DFT results

According to DFT (LDA), In3GaSe6 (R3) has a ΔE_f of -0.46 eV atom⁻¹.
According to revPBE+D3(BJ), Al₅As₆In (No. 8) (remark: doubtful: it includes the strain energy of another functional's geometry) has a ΔE_f of -0.31 eV atom⁻¹.
According to revPBE, As₃Li₄PSe₈ (No. 8) (remark: doubtful: it includes the strain energy of another functional's geometry) has a ΔE_f of -0.47 eV atom⁻¹.
At the DFT (PBEsol) level, a 2D form of Al₃GaSSeTe₂ shows a ΔE_f of -0.50 eV atom⁻¹.
According to DFT (PBEsol), LaZn₅ (No. 191) has a ΔE_f of -0.31 eV atom⁻¹. Experiment gives it a formation enthalpy of -188.4 kJ/mol (powder, 298 K, solution calorimetry in liquid tin).
According to PET-MAD-S 1.6+D3(BJ) (machine-learned potential), AlIn7P6As2 (C2) has a ΔE_f of -0.40 eV atom⁻¹.
According to DFT (PBE), parascandolaite (F₃KMg) has a ΔE_f of -3.27 eV atom⁻¹.
According to DFT (PBEsol), Ba3Al2Si2 (Immm) has a ΔE_f of -0.38 eV atom⁻¹.
According to SevenNet-0 (machine-learned potential), IrPd2NiGe2 (P-4m2) has a ΔE_f of -0.42 eV atom⁻¹.
According to r2SCAN+SOC, B₁₂Th (No. 225) has a ΔE_f of -0.26 eV atom⁻¹.
According to DFT (PBE), N₄OSSi₂Ti₂ (No. 8) has a ΔE_f of -1.37 eV atom⁻¹.
At the SevenNet-l3i5 (machine-learned potential) level, CdMg₂O₈SnZn₄ (No. 1) shows a ΔE_f of -1.58 eV atom⁻¹.
At the PW91 level, CdTe₂Zn (No. 122) (remark: doubtful: it includes the strain energy of another functional's geometry) shows a ΔE_f of -0.45 eV atom⁻¹.
At the DFT (r2SCAN) level, WGeSi (I4mm) (remark: doubtful: it includes the strain energy of another functional's geometry) shows a ΔE_f of -0.07 eV atom⁻¹.
According to r2SCAN+rVV10, Ga₈SSe₃Te₄ (No. 156) (remark: doubtful: it includes the strain energy of another functional's geometry) has a ΔE_f of -0.51 eV atom⁻¹.
According to r2SCAN+rVV10, a 2D form of BrMoTe₄ (No. 2) (1 layer) has a ΔE_f of -0.25 eV atom⁻¹.
According to PET-OMAD-S+D3(BJ) (machine-learned potential), beta-Ge3N4 (P63/m) has a ΔE_f of -0.27 eV atom⁻¹. Experimentally, Ge3N4 (phase not stated) has a formation enthalpy of -65.3 kJ/mol, or -0.0967 eV/atom (298 K).
At the DFT (PBE) level, wurtzite-derived N₂SiZn (remark: doubtful: it includes the strain energy of another functional's geometry) shows a ΔE_f of -0.89 eV atom⁻¹.
According to DFT (r2SCAN), As₂AuCo (No. 164) (remark: doubtful: it includes the strain energy of another functional's geometry) has a ΔE_f of 0.00 eV atom⁻¹.
At the MACE-MPA-0+D3(BJ) (machine-learned potential) level, AlGaN₂ (No. 156) shows a ΔE_f of -1.09 eV atom⁻¹.
At the revPBE level, Al₂BaSi₂ (No. 62) (remark: doubtful: it includes the strain energy of another functional's geometry) shows a ΔE_f of -0.36 eV atom⁻¹.
According to revPBE, Ga8PAs7 (Cm) has a ΔE_f of -0.37 eV atom⁻¹.
According to WC, Hf₃N₄Zr (No. 47) has a ΔE_f of -1.94 eV atom⁻¹.
According to optB86b-vdW, Al₁₂IrNi₂Rh₆Ru₃ (No. 42) (remark: doubtful: it includes the strain energy of another functional's geometry) has a ΔE_f of -0.91 eV atom⁻¹.
According to DFT (r2SCAN), BiS₂ (No. 12) (remark: doubtful: it includes the strain energy of another functional's geometry) has a ΔE_f of -0.36 eV atom⁻¹.
At the DFT (r2SCAN) level, Al₂I₃P₃Pt₄ (No. 156) (remark: doubtful: it includes the strain energy of another functional's geometry) shows a ΔE_f of -0.33 eV atom⁻¹.
At the DFT (PBEsol) level, Ge₃Si₂Sn (No. 156) shows a ΔE_f of 0.07 eV atom⁻¹.
At the PET-OMat-S (machine-learned potential) level, Fe2B (I4/mcm) shows a ΔE_f of -0.31 eV atom⁻¹. When Fe2B (I4/mcm) is measured, the formation enthalpy is -17 kcal/mol (298 K).
According to PBE+D3(BJ), Cd₂Mg₂SSe₃ (No. 8) (remark: doubtful: it includes the strain energy of another functional's geometry) has a ΔE_f of -0.92 eV atom⁻¹.
According to DFT (PBE), orthorhombic FeTe₂ (remark: doubtful: it includes the strain energy of another functional's geometry) has a ΔE_f of -0.18 eV atom⁻¹. In the lab, it shows a formation enthalpy of -17.2 kcal/mol, or -0.249 eV/atom (298 K).
According to r2SCAN+rVV10, a sheet of PbSiCTe (R3m) (1 layer) has a ΔE_f of 0.61 eV atom⁻¹.
At the DFT (LDA) level, As₂Nb₃P₄Ta₃ (No. 8) (remark: doubtful: it includes the strain energy of another functional's geometry) shows a ΔE_f of -0.96 eV atom⁻¹.